Computed values

triclinic LiC2HO2 [P-1], substitutional germanium impurity at the carbon site (next to 1 H), 1/12 substitution by LDA => calculated maximum gap around the Fermi energy 1.685 eV, calculated HOMO-LUMO gap 1.685 eV
monoclinic strontium indium tantalum oxide (Sr2InTaO6) [C2/m], substitutional selenium impurity at the oxygen site (3-fold site), 1/24 substitution by HSE06 => calculated maximum gap around the Fermi energy 4.421 eV, calculated HOMO-LUMO gap 4.421 eV [lab value: undoped Sr2InTaO6 (P21/c): band gap 3.84 eV (powder, diffuse reflectance)]
orthorhombic Tl2PdFBr3 [Amm2] by HISS (remark: doubtful) => calculated maximum gap around the Fermi energy 2.068 eV
trigonal rubidium potassium phosphide (RbK5P2) [P3m1] by HSE06 => calculated maximum gap around the Fermi energy 0.783 eV, calculated HOMO-LUMO gap 0.783 eV
rhombohedral beryllium cadmium zinc selenide (Be2CdZn2Se5) [R3m], neutral selenium vacancy (next to 1 Be and 3 Zn), supercell of 40 atoms by DSH => calculated maximum gap around the Fermi energy 2.217 eV, calculated HOMO-LUMO gap 2.217 eV
orthorhombic CsPO2H2 [Pnma], substitutional silicon impurity at the phosphorus site, 1/8 substitution by PBEsol => calculated maximum gap around the Fermi energy 4.577 eV, calculated HOMO-LUMO gap 0.428 eV
rhombohedral strontium orthovanadate [R-3m], substitutional sodium impurity at the vanadium site, 1/4 substitution by PBEsol (remark: doubtful: two programs disagree under PBEsol) => calculated maximum gap around the Fermi energy 0.963 eV [lab value: undoped Sr3V2O8 (R-3m): band gap 3.75 eV (powder, UV-vis diffuse reflectance)]
monoclinic CdZn3STe3 [Pm] by DD-r2SCANH => calculated maximum gap around the Fermi energy 2.097 eV, calculated HOMO-LUMO gap 2.097 eV
monoclinic indium aluminum arsenide (InAl2As3) [Cc], substitutional titanium impurity at the aluminum site (site 1 of 2), 1/12 substitution by HSE06 (remark: doubtful) => calculated maximum gap around the Fermi energy 1.801 eV
monoclinic yttrium scandium nitride (Y3Sc5N8) [C2/m], substitutional arsenic impurity at the nitrogen site (site 1 of 4), 1/16 substitution by HSE06 => calculated maximum gap around the Fermi energy 0.665 eV, calculated HOMO-LUMO gap 0.665 eV
ferroelectric lithium niobate [R3c], substitutional scandium impurity at the lithium site, 1/8 substitution by HSE06 => calculated maximum gap around the Fermi energy 4.412 eV, calculated HOMO-LUMO gap 0.000 eV [lab value: undoped LiNbO3 (R3c): optical gap 3.68 eV (direct, stoichiometric composition)]
Ga7P2As2Sb3 [Cm] by r²SCAN => calculated maximum gap around the Fermi energy 0.270 eV, calculated HOMO-LUMO gap 0.270 eV
alpha-bismuth(III) selenide by HSE06+D3(BJ) => calculated maximum gap around the Fermi energy 0.838 eV, calculated HOMO-LUMO gap 0.838 eV [lab value: band gap 0.28 eV (tetradymite type)]
monoclinic Ga4AlAs2Sb3 [Cm], substitutional selenium impurity at the antimony site (site 3 of 3), 1/9 substitution by HSE06 => calculated maximum gap around the Fermi energy 0.838 eV, calculated HOMO-LUMO gap 0.000 eV
orthorhombic magnesium chromium gallium sulfide (MgCrGaS4) [Imma] by HSEsol => calculated maximum gap around the Fermi energy 1.818 eV, calculated HOMO-LUMO gap 1.818 eV, largest local magnetic moment (spin contribution) 2.938 μB
monoclinic Ba2GeAs2 [P21/c], substitutional selenium impurity at the arsenic site (site 2 of 2), 1/16 substitution by DD-PBE0 => calculated maximum gap around the Fermi energy 0.424 eV, total spin magnetic moment of the cell 1 μB, largest local magnetic moment (spin contribution) 0.107 μB